Computed values

With LAK, we obtain for trigonal MgCd₂O₃ (P3m1) a calculated band gap of 0.37 eV.
With MN12-SX, we obtain for monoclinic MgCd₂Te₃ (Cc) (+0.5% uniaxial strain parallel to [010]) a calculated band gap of 2.07 eV.
With r2SCAN meta-GGA, we obtain for monoclinic Ru₂O₃ (ruthenium sesquioxide) (C2/m) a calculated band gap of 0.00 eV.
Calculations on orthorhombic Zr₂Mo₂CN₃ (Imm2) (+0.5% uniaxial strain parallel to [010]) with DFT (PBEsol) yield a calculated band gap of 0.00 eV.
Calculations on delta′-dititanium nitride (I4₁/amd) with DFT (PBEsol) yield a calculated band gap of 0.00 eV.
Calculations on Cu3Au-type Pt₃Ge with HISS yield a calculated band gap of 0.00 eV.
With DFT (PBEsol), we obtain for LuAgSi (P-62m) (+2.25% shear strain between [1-100] and [11-20]) a calculated band gap of 0.00 eV.
Calculations on Ti3V3MoNi (R-3) with r2SCAN meta-GGA yield a calculated band gap of 0.00 eV.
With r²SCAN+SOC, we obtain for cubic Sc₂RuCu (Fm3̄m) a calculated band gap of 0.00 eV.
With HSE06 hybrid DFT, we obtain for cubic NaPbCoH₆ (F4̄3m) a calculated band gap of 2.76 eV.
With rev-vdW-DF2, we obtain for triclinic C₁₂H₁₂Cl₄N₂Pd (P1̄) a calculated band gap of 1.14 eV.
With DFT (PBEsol), we obtain for orthorhombic BaCr₂O₅ (Pmmn) (uniaxially strained by +4.5% along [001], zero transverse strain) a calculated band gap of 0.23 eV.
Calculations on hexagonal Ge₃SiC₄ (P6̄m2) with HLE16 yield a calculated band gap of 2.16 eV.
Experimentally, WSSe (P3m1) has an optical gap of 1.84 eV (film, 1 layer, photoluminescence band centre). With DFT-LDA, we obtain for monoclinic WSSe (Pm) a calculated band gap of 0.88 eV.
Calculations on NaLaIn2I6 (R3) (-3% uniaxial strain along [0001]) with r2SCAN meta-GGA yield a calculated band gap of 2.86 eV.
Calculations on tetragonal HgCr₂O₄ (mercury chromite) (I4₁/amd) ((100) plane strained biaxially by -2%) with r2SCAN meta-GGA (remark: doubtful) yield a calculated band gap of 1.00 eV.
With HSE06 hybrid DFT, we obtain for rhombohedral Pb₃ZnSnS₅ (R3m) a calculated band gap of 0.72 eV.
Experimentally, unstrained LaCuOS (P4/nmm) has a band gap of 3.1 eV (298 K). Calculations on tetragonal LaCuOS (lanthanum copper oxysulfide) (P4/nmm) (keeping the LaCuOSe lattice) with evGW@r²SCAN yield a calculated band gap of 3.40 eV.
Calculations on tetragonal Sc₂HfZr₃Zn₆ (I4mm) ((001) plane strained biaxially by +2%) with DFT (PBEsol) yield a calculated band gap of 0.00 eV.
With HSE06 hybrid DFT, we obtain for tetragonal BaSe₂Te (P4̄2₁m) a calculated band gap of 1.86 eV.
With GW (G₀W₀@HSE06), we obtain for monoclinic In₃Ga₂P₂Sb₃ (C2) a calculated band gap of 0.98 eV.
Calculations on monoclinic Nb₂MnTe₄ (C2/m) (↑↑ spin arrangement) with DFT (PBEsol) yield a calculated band gap of 0.00 eV.
When MnB2 (P6/mmm) is measured, the band gap is 0 eV (a metal, no gap). Calculations on hexagonal MnB₂ (manganese diboride) (P6/mmm) with SOGGA11 yield a calculated band gap of 0.00 eV.
With PBEsol+U, we obtain for tetragonal Ba₂TiSnO₆ (P4/mmm) (+1.8% [001]/[110] shear strain) a calculated band gap of 2.50 eV.
Experiment gives unstrained Pd (Fm-3m) a band gap of 0 eV (a metal, no gap). With LAK, we obtain for Pd (Fm-3m) (-0.75% biaxial strain in the (111) plane) a calculated band gap of 0.00 eV.
As measured, unstrained Np (β, P4/nmm) has a band gap of 0 eV (metallic, no gap). Calculations on tetragonal Np (neptunium) (P4/nmm) ((001) plane strained biaxially by +2.4%) with WC yield a calculated band gap of 0.00 eV.
With HSE06 hybrid DFT, we obtain for orthorhombic GeBi₂S₂Te₂ (Pmm2) a calculated band gap of 0.00 eV.
Calculations on trigonal Sn₆SiC (P3m1) with HSE06 hybrid DFT yield a calculated band gap of 0.00 eV.
With MGGAC, we obtain for triclinic CuAgAs₂O₄ (P1) a calculated band gap of 2.37 eV.
With r²SCAN+D3(BJ), we obtain for V2Se3 (C2/m) (+1.6% uniaxial strain along [010]) a calculated band gap of 0.00 eV.
With rev-vdW-DF2, we obtain for FePtSe (P-3m1) a calculated band gap of 0.00 eV.
With AM05, we obtain for rhombohedral MoAl₅ (R3̄c) a calculated band gap of 0.00 eV.